Calculated properties

Task: estimate the PW91 result for Co2Ni2Al3 [R-3m] (+2.4% biaxial strain in the (0001) plane, other dimensions held).
Answer: calculated E_gap 0.00 eV

Q: What does r2SCAN+rVV10 give for monoclinic SnPt2MoS8 [Cm, #8] (remark: doubtful: the average over energy may be far from the value at the Fermi level itself, and can even change the other way)?
A: The DOS near E_F (about ±0.4 eV) is 0.288 states/eV per atom.

Q: What does GGA-PBE give for NiAl [P213]?
A: The DOS near E_F (about ±0.2 eV) is 0.308 states/eV per atom.

Q: What does GGA-PBEsol give for Cu3Au-type AuAg3?
A: The unit cell dimension a is 4.054 Å, the mass per unit volume is 12.97 g/cc and the average nearest-neighbor distance ⟨d_NN⟩ is 2.867 Å.

Task: estimate the DFT-LDA result for trigonal Si2SbAsTe5 [P3m1, #156] (ordering with P3m1 symmetry, 30% of pairs unlike) (remark: doubtful: it includes the strain energy of another functional's geometry).
Answer: ΔE relative to the P3m1 ordered structure (20% unlike pairs) -7.114 meV/atom

Task: estimate the PBE+D3(BJ) result for Ga4Te3Se [P3m1] (+1% uniaxial strain along [0001]).
Answer: average volume per atom 28.8 Å³/atom

Task: estimate the GGA-PBEsol result for ferroelectric sodium nitrite.
Answer: calculated E_gap 2.41 eV
In experiments on it, the optical gap is 3.14 eV (293.15 K, optical absorption edge).

Q: What does DFT-LDA give for tetragonal aluminum [I4_1/amd, #141]?
A: The DOS near E_F (about ±0.2 eV) is 0.484 states/eV per atom and the mean Fermi velocity ⟨v_F⟩ is 14.19 10⁵ m/s.

Q: What does DFT-LDA give for monoclinic ordered Al2Se1.5Te1.5 [P2/m, #10] (+1.5% equibiaxial strain in (001), other strain components zero)?
A: The DOS near E_F (about ±0.2 eV) is 0.160 states/eV per atom.

Task: estimate the DFT-LDA result for rhombohedral In2Ga5As7 [R3m, #160] (ε_biax = -1% in the (0001) plane).
Answer: strain energy 2.229 meV/atom and mean in-plane stress σ_∥ (positive = tensile) -1.523 GPa

Task: estimate the r2SCAN meta-GGA result for trigonal YbGeP2 [P3m1, #156] (under an applied pressure of 1 GPa).
Answer: average volume per atom 25.0 Å³/atom

Task: estimate the GGA-PBE result for alpha-quartz silica (-4.5% equibiaxial strain in (0001), other strain components zero).
Answer: strain energy 16.37 meV/atom and mean in-plane stress σ_∥ (positive = tensile) -5.123 GPa

Task: estimate the GGA-PBEsol result for trigonal silver aluminum sulfide [P3m1, #156] (+2% [1-100] uniaxial strain, lateral dimensions fixed).
Answer: average nearest-neighbor distance ⟨d_NN⟩ 2.405 Å, shortest bond length from Ag to its first coordination sphere 2.401 Å and longest Ag–X distance (X = first-shell neighbor) 2.679 Å

Q: What does PBE+D3 give for In2GaP3 [Imm2]?
A: The conduction-band effective mass is 0.06 m0.

Q: What does GGA-PBEsol give for rhombohedral MgZnGe2O6 [R3, #146] (+2.4% [11-20] uniaxial strain)?
A: The average volume per atom is 10.0 Å³/atom.

Q: What does PET-OMat-S (machine-learned potential) give for SnSi2C3 [Cm] (+1.5% biaxial strain in the (001) plane, other dimensions held)?
A: The strain energy is 7.451 meV/atom and the mean in-plane stress σ_∥ (positive = tensile) is 6.236 GPa.